DFT results

In the lab, AlAs (F-43m) shows a band gap of 2.15 eV (zincblende, 300 K, indirect). PBE0@PBE gives B3 aluminum arsenide a calculated E_gap of 2.75 eV.
PET-OMAD-S (machine-learned potential) predicts that AuGaPAs (R3m, rhombohedral) has a mean atomic volume of 21.5 Å3/atom.
When bulk MgSiO3 (enstatite, Pbca) is measured, the band gap is 8.8 eV (300 K, normal-incidence specular reflectance). DFT-LDA gives the (10-11) surface plane of akimotoite (magnesium metasilicate) (R-3, rhombohedral) (3.9 Å thick layer) a calculated minimum vertical band gap of 2.935 eV.
DFT (PBE) predicts that AlInP2 (Cm, monoclinic) has a ρ_calc of 3.614 g/cm³, a mean NN distance of 2.426 Å, a cell parameter a of 6.992 Å, a b-axis lattice constant of 12.12 Å, a c-axis length of 6.631 Å and a conventional-cell β of 90.00 deg.
DFT (PBEsol) predicts that a neutral Sn antisite on the Ge site (Sn_Ge) (site 3 of 3) in SnGe3Si2N8 (Pm, monoclinic) (28-atom simulation cell) has a mean outward NN displacement Δr around the defect of 0.146 Å and a maximum atomic displacement in the host lattice of 0.211 Å.
DFT (PBE) gives rock-salt lead selenide (110) (Fm-3m, cubic) (8.7 Å thick layer) a mean NN distance of 2.883 Å, a separation of the film's two opposite outermost atomic planes of 6.473 Å and a shortest interatomic distance d_min of 2.876 Å.
DFT (PBE) predicts that PdPt2Ni (110) (Pmmm, orthorhombic) (8.9 Å thick layer) has a mean density of states in a window of roughly ±0.2 eV centred on EF of 1.686 states/eV per atom, an electron spin polarization in an energy window around EF of -39.41 % and a maximum local spin moment of 0.885 Bohr magnetons.
Stillinger-Weber (force field) predicts that Cd2Zn4S3Te2Se (Cm, monoclinic) has a vt (polycrystal) of 2.491 km/s and a Debye temperature from elastic constants of 284.9 K.
AM05 predicts that Zr2AlN MAX phase (10-10) (11.2 Å thick layer) has a mean density of states in a window of roughly ±0.2 eV centred on EF of 0.661 states/eV per atom.
DFT (PBE) gives Al substituting for Si in GeSi2O6 (C2) (25% Al) a cell parameter a of 8.857 Å, a b-axis lattice constant of 5.118 Å, a c-axis length of 5.751 Å, a ⟨d⟩ from the doped site to its 4 NNs of 1.759 Å and a change in average atomic volume of 5.972 %.
As measured, Ni (Fm-3m) has a mean surface energy of 2.28 J/m² (crystal-vapor). ADP (force field) gives fcc nickel (110) (9.9 Å thick layer) a surface energy per unit area of 2.33 J/m^2.
Measurements on Ge (P43212) find a volume of 20.45 Å³/atom (diffraction). PET-OMAD-S (machine-learned potential) gives germanium-III a mean atomic volume of 20.2 Å3/atom.
In the lab, Te (P3121) shows an ionisation energy of 4.9 eV (sum of gap and electron affinity). DFT (PBE) gives the (0001) surface of trigonal Te (P3121) (11.9 Å film) an E_vac − E_VBM of 5.33 eV.
HSE06@PBE predicts that cubic cesium zirconium iodide (111) (20.0 Å thick layer) has a calculated E_gap of 3.01 eV.
DFT (PBEsol) gives SiSn (Ama2, orthorhombic) a mean atomic volume of 26.9 Å3/atom.
DFT (PBEsol) predicts that the (11-20) surface plane of cobalt aluminide (CoAl) (R-3m, rhombohedral) (8.0 Å thick layer) has a mean density of states in a window of roughly ±0.2 eV centred on EF of 0.936 states/eV per atom, an electron spin polarization in an energy window around EF of -40.27 % and a maximum local spin moment of 1.087 Bohr magnetons.
DFT (PBEsol) predicts that HfZrTi2O8 (P1) has a ρ_calc of 6.328 g/cm³, a mean NN distance of 1.913 Å, a cell parameter a of 4.944 Å, a b-axis lattice constant of 4.952 Å, a c-axis length of 5.323 Å and an avg. distance from Zr to its 7 NNs of 2.139 Å.
PET-MAD-S 1.6 (machine-learned potential) predicts that L12 yttrium trialuminide has a mean atomic volume of 19.2 Å3/atom.
HSE06 hybrid DFT predicts that a Sc-for-Zr substitution (Sc_Zr) in barium zirconate (BaZrO3) (I4/mcm, tetragonal) (1 in every 6 substituted) (remark: doubtful) has a M_tot per cell of 1 Bohr magnetons.
DFT (PBEsol) gives a neutral Si vacancy (next to 3 Ge and 1 Si) in GeSi3 (R3m) (under +1% of biaxial strain in the (0001) plane ({111} on the underlying cubic axes), 52-atom cell) (remark: doubtful) a M_tot per cell of 0.234 Bohr magnetons and a maximum local spin moment of 0.016 Bohr magnetons.
PET-OMAD-S (machine-learned potential) predicts that an I-for-S substitution (I_S) (next to 3 Mo) in NbMoS2Se2 (P3m1, trigonal) (-0.8% (0001) epitaxial strain, dopant fraction 1/8) (remark: doubtful: it includes the strain energy of another functional's geometry) has a substitutional energy of 1.14 eV.
revPBE gives Ga2AlNP2 (100) (Imm2, orthorhombic) (5.5 Å thick layer) (remark: doubtful: it includes the strain energy of another functional's geometry) a surface energy per unit area of 0.85 J/m^2.
Measurements on bulk SnS (orthorhombic puckered-layer (Pmcn), Pnma) find a smallest direct gap of 1.28 eV (300 K, polarized reflection/transmission). rVV10 gives a sheet of α-SnS (Pnma) (1 layer) a calculated minimum vertical band gap of 1.607 eV.
DFT (PBEsol) predicts that the (11-20) surface of CaMgSi (P-6m2) (11.4 Å film) has a WF of 3.83 eV.
DFT (PBE) gives a neutral Fe vacancy (Va_Fe) in iron (Fe) (I4/mmm, tetragonal) (32-atom simulation cell) a mean density of states in a window of roughly ±0.4 eV centred on EF of 1.295 states/eV per atom, an electron spin polarization in an energy window around EF of 0.02 %, a M_tot per cell of 2.547 Bohr magnetons and a maximum local spin moment of 2.063 Bohr magnetons.
rSCAN gives a neutral vacant N site (Va_N) in MoRuN2 (P6_3/mmc, hexagonal) (32-atom simulation cell, with respect to the elemental phases) (remark: doubtful: it includes the strain energy of another functional's geometry) an E_form of -0.01 eV.
DFT (PBEsol) predicts that a P-for-O substitution (P_O) (4-fold site) in HgZnO2 (P3m1, trigonal) (1 in every 18 substituted) has a M_tot per cell of 1.066 Bohr magnetons and a maximum local spin moment of 0.190 Bohr magnetons.
MACE-MPA-0 (machine-learned potential) predicts that a neutral vacant As site (Va_As) in Al4PAsSb2 (R3m, rhombohedral) (32-atom simulation cell, with respect to the elemental phases) has an E_form of 3.04 eV.
DFT (PBEsol) predicts that an O-for-N substitution (O_N) in Ta6CN2 (P-31m, trigonal) (1 in every 6 substituted) has a mean density of states in a window of roughly ±0.4 eV centred on EF of 0.348 states/eV per atom.
DFT-LDA predicts that a Bi-for-Pb substitution (Bi_Pb) (4-fold site) in PbZnSSe (P3m1, trigonal) (1 in every 8 substituted) (remark: doubtful: the moment doesn't fit the electron count, so bands are partly filled on this k-mesh) has a calculated ε(lowest unoccupied) − ε(highest occupied) of 0.000 eV.
DFT (PBEsol) gives rutile germanium dioxide (100) (4.4 Å thick layer) a CBM depth below vacuum of 5.98 eV.
LDA+U predicts that wolframite-type MnMoO4 (P2/c) (remark: not the ground state) has a magnetic moment of 0.83 μ_B/atom.